Debye temperature: calculated and measured

marcasite-type CrSb2: calculated: DFT (PBEsol) 308 K; hybrid DFT (HSE06) 284 K; r²SCANh 292 K; DFT (PBE) 293 K; DFT (r2SCAN) 293 K; MS2 307 K; vdW-DF2 263 K; optB88-vdW 293 K | lab: 290 K (marcasite/loellingite type, 90 K, calorimetric, maximum of the temperature-dependent Debye temperature)
monoclinic Cu2GeS3 (Cc): calculated: vdW-DF3-opt2 339 K; DFT (r2SCAN) 359 K; DFT (LDA) 368 K; rVV10 333 K; PBE+D3 345 K; hybrid DFT (HSE06) 354 K; DFT (PBEsol) 355 K; PBE0 356 K | lab: 254 K (300 K); 252 K
YMg2Cu9 (P63/mmc): calculated: DFT (r2SCAN) 357 K | lab: 320 K (calorimetric, linear fit of C/T against T^2 below 9 K)
calcite-type FeBO3 (R-3c): calculated: r²SCAN+U 789 K | lab: 830.2 K (single crystal, 298 K, from elastic constants, Hill average from single-crystal elastic constants, Brillouin scattering)
cubic perovskite CsCdF3: calculated: PBE+U 265.9 K; PET-OMAD-S (machine-learned potential) 272.8 K; PET-OMat-S (machine-learned potential) 264.6 K; PET-MAD-S 1.6 (machine-learned potential) 277.9 K; DFT (PBE) 263 K; SevenNet-0 (machine-learned potential) 262.4 K; DFT (r2SCAN) 287.8 K; DFT (PBEsol) 276.6 K | lab: 284.2 K (perovskite (cubic), 298 K, from elastic constants, from room-temperature elastic constants, Hill average)
Nd3Ni13B2 (P6/mmm): calculated: DFT (PBE) 401 K; rev-vdW-DF2 408 K; revPBE+D3 433 K; DFT (r2SCAN) 415 K; DFT (PBEsol) 423 K; r²SCAN+D3 425 K; PBE+D3 423 K; r²SCAN+D4 421 K | lab: 285.9 K (calorimetric)
LaRh2Ga2 (P4/nmm): calculated: DFT (PBEsol) 244.6 K; PET-OMat-S (machine-learned potential) 215.4 K; DFT (r2SCAN) 245 K | lab: 220 K (polycrystal, calorimetric, relaxation calorimetry)
LaCu2Si2 (I4/mmm): calculated: DFT (r2SCAN) 436 K | lab: 410 K (polycrystal, calorimetric, low-temperature specific heat by thermal relaxation)
RuGa2 (Fddd): calculated: PET-OMAD-S (machine-learned potential) 408.1 K; DFT (PBEsol) 442.1 K; DFT (r2SCAN) 446.2 K; MACE-MPA-0 (machine-learned potential) 401.2 K | lab: 450 K (orthorhombic TiSi2 type, ceramic, from elastic constants, ultrasonic pulse echo)
La3Ru8B6 (Fmmm): calculated: DFT (r2SCAN) 397 K | lab: 307 K (Ca3Rh8B6-type orthorhombic, ceramic, calorimetric, heat capacity)
1T-TaS2: calculated: r²SCAN+rVV10 273 K | lab: 172 K (1T, powder, calorimetric, from T^3 term, counting one atom per formula unit, low-temperature heat capacity)
Re7B3 (P63mc): calculated: DFT (r2SCAN) 421 K | lab: 440 K (hexagonal Th7Fe3-type, noncentrosymmetric, calorimetric, heat capacity); 359 K (hexagonal non-centrosymmetric P63mc, calorimetric, low-temperature specific heat)
TiO (Fm-3m): calculated: MACE-MPA-0 (machine-learned potential) 564.9 K | lab: 612 K (cubic)
Bi4GeTe7 (P-3m1): calculated: r²SCAN+rVV10 170 K | lab: 135.7 K (polycrystal, calorimetric, low-temperature heat capacity)
LaIrSi (P213): calculated: DFT (r2SCAN) 193 K | lab: 205 K (polycrystal, calorimetric, T^3 term of the low-temperature heat capacity)
C15 NbCr2 (Fd-3m): calculated: DFT (PBEsol) 397.2 K; DFT (r2SCAN) 380.5 K; PET-OMAD-S (machine-learned potential) 226.6 K | lab: 453.9 K (from elastic constants, from measured elastic moduli)